Simulation summary

* RaSr$_5$Se$_6$ [C2/m, no. 12]: r2SCAN+rVV10 mean atomic volume 31.9 A^3/atom
* LaAu$_2$InGe [P4/nmm, no. 129]: r2SCAN mean atomic volume 22.3 A^3/atom
* SrYCuTeSe2 [Cmcm]: r2SCAN+rVV10 mean atomic volume 26.6 A^3/atom
* Rb$_3$Cu$_2$F$_6$ [I4/mmm, no. 139]: r2SCAN mean atomic volume 16.7 A^3/atom
* CuAl [P6/mmm]: r2SCAN mean atomic volume 14.9 A^3/atom [observed: CuAl (C2/m): volume 14.03 Å³/atom (diffraction)]
* ZrCo$_2$Zn$_{20}$ [Fd$\bar{3}$m, no. 227]: r2SCAN mean atomic volume 14.0 A^3/atom
* Na$_4$SeO$_5$ [I4, no. 79]: r2SCAN mean atomic volume 12.2 A^3/atom
* NaSrBi [P$\bar{6}$2m, no. 189]: r2SCAN+rVV10 mean atomic volume 33.0 A^3/atom